Computed values

[GGA-PBEsol] B1 LaTe: density = 6.78 g/cm³, states at Fermi level = 0.72 per eV per atom; vs measured: density = 6.68 g/cm³ (cubic, theoretical density)
[r2SCAN meta-GGA] CaMg3Co2H12 [P-4m2]: largest atomic moment = 0.39 μB, magnetisation = 0.00 T, size of the spin polarisation at Fermi level = 0.00 %, lead of parallel spins over the best other order = -9 meV per magnetic atom
[r2SCAN meta-GGA] orthorhombic BaMg2Si2O7 [Pnma]: volume = 13 Å³/atom; vs measured: BaMg2Si2O7 (C2/c): volume = 13.19 Å³/atom (diffraction)
[r²SCAN+rVV10] monoclinic CaMg(O2)2(001) surface [P2_1/c]: ionization energy = 4.8 eV
[r²SCAN+rVV10] orthorhombic CdTe2 [Pbca]: bulk modulus = 44 GPa
[r²SCAN+rVV10] trigonal PbSnGeSe3 [P3m1]: volume = 26 Å³/atom
[HSE06 hybrid DFT] triclinic ScTi(BO3)2 [P-1]: calculated band gap = 3.0 eV
[r2SCAN meta-GGA] orthorhombic PrFeOS2(111) surface [Pbcm] (remark: may be polar): surface energy = 1.0 J/m2
[strained cells' levels (r²SCAN, without spin-orbit coupling)] monoclinic RaBa2SrCe3ThAs8 [C2/m], temperature: 600, bands: hse06, carriers: holes, doping: 19: holes' deformation potential = 1.7 eV
[r²SCAN+U] monoclinic CuTaO3 [C2/m], temperature: 300: lattice thermal conductivity in its best direction at 300 K by the Boltzmann equation in r2SCAN+U = 4.66 W/(m K), mean lattice thermal conductivity with one isotope of each element at 300 K by the Boltzmann equation in r2SCAN+U = 2.97 W/(m K), share of the heat-carrying phonons' scattering that is by four-phonon collisions at 300 K by the Boltzmann equation in r2SCAN+U = 18.8 %, free path beyond which half of the heat is carried at 300 K by the Boltzmann equation in r2SCAN+U = 37.7 nm, lattice thermal conductivity along a at 300 K by the Boltzmann equation in r2SCAN+U = 3.16 W/(m K), lattice thermal conductivity along b at 300 K by the Boltzmann equation in r2SCAN+U = 2.40 W/(m K)
[HSE06 hybrid DFT] tetragonal FeZnGaGe [P4_2nm]: calculated least direct gap = 0.11 eV
[r2SCAN meta-GGA] orthorhombic La3MnO7 [Cmcm]: formation energy = -3.1 eV/atom
[r2SCAN meta-GGA] tetragonal Sr2BiO [P4/nmm]: density = 5.82 g/cm³, energy above competing phases = 149 meV/atom, cohesive energy = 4.03 eV/atom, states at Fermi level = 0.54 per eV per atom
[r2SCAN meta-GGA] TbAl2Ge2 [P-3m1]: volume = 21 Å³/atom; vs measured: volume = 20.72 Å³/atom (diffraction)
[PBE0] orthorhombic RbLuZnF6 [Pnma]: static dielectric constant = 9
[r2SCAN meta-GGA] tetragonal LaThBiTe [P4/nmm]: shear modulus = 37 GPa, Young's modulus = 93 GPa
[Boltzmann equation in r²SCAN, with Mn's mass set to 47.9] orthorhombic MnGe3O8 [Cmmm], temperature: 300, mass of: Mn, mass: 47.9: mean width of the phonons, as a share of their frequency, at 300 K by the Boltzmann equation in r2SCAN, with one element's mass changed = 0.83 %, share of the lattice thermal conductivity that is tunnelling between modes at 300 K by the Boltzmann equation in r2SCAN, with one element's mass changed = 1.28 %, share of the heat-carrying phonons' scattering that is by four-phonon collisions at 300 K by the Boltzmann equation in r2SCAN, with one element's mass changed = 2.6 %, free path beyond which half of the heat is carried at 300 K by the Boltzmann equation in r2SCAN, with one element's mass changed = 75.6 nm
[HSE06 hybrid DFT] tetragonal Na4Ni2Si23 [P4_2/mmc]: formation energy = 0.0 eV/atom
[HSE06 hybrid DFT] monoclinic CsSbTe4 [P2_1/c]: calculated band gap = 0.4 eV
[r2SCAN meta-GGA] monoclinic LiSr2AgB2S6 [P2_1/c]: volume = 22 Å³/atom
[r2SCAN meta-GGA] tetragonal Ba4NiP2(100) surface [I-42d], non-spin-polarized: surface energy = 0.5 J/m2
[r²SCAN+rVV10] tetragonal Ga2Te5 [P4/mcc]: shear modulus = 12 GPa, Young's modulus = 31 GPa
[r²SCAN+rVV10] trigonal Al2HfS4 [P3m1]: density = 3.84 g/cm³, energy above competing phases = 51 meV/atom, cohesive energy = 5.13 eV/atom
[G0W0 from r²SCAN (with r²SCAN's spin-orbit coupling added)] rhombohedral ordered CaTe0.5Se0.5 [R-3m]: calculated least direct gap by G0W0 with spin-orbit coupling = 4.06 eV, calculated excess of the least direct gap over the band gap by G0W0 with spin-orbit coupling = 1.06 eV
[r2SCAN meta-GGA] tetragonal ReOsAl(102) surface [I4mm]: surface energy = 2.8 J/m2
[r2SCAN meta-GGA] orthorhombic Fe2Ni [Cmcm]: density = 8.15 g/cm³, energy above competing phases = 37 meV/atom, cohesive energy = 4.70 eV/atom, states at Fermi level = 0.41 per eV per atom
[r2SCAN meta-GGA] monoclinic AgNiCoO4 [P2/m]: shear modulus = 37 GPa, Young's modulus = 98 GPa
[r2SCAN meta-GGA] orthorhombic In2AlN3 [Cmc2_1]: net magnetic moment = 0.0 μB/atom
[HSE06, on the structure from r²SCANh] triclinic Ga3AlGeTe4 [P1]: electronic permittivity in HSE06 = 9.33
[r2SCAN meta-GGA] orthorhombic V2BN [Cmcm]: density = 5.98 g/cm³, energy above competing phases = 41 meV/atom, cohesive energy = 6.18 eV/atom, states at Fermi level = 0.43 per eV per atom
[r2SCAN meta-GGA] GdAgTi2O6 [Pmc21], (100) surface: ionization energy = 5.8 eV
[r2SCAN meta-GGA] LiCoO2 [Pnma], (101) surface, no spin: surface energy = 1.2 J/m2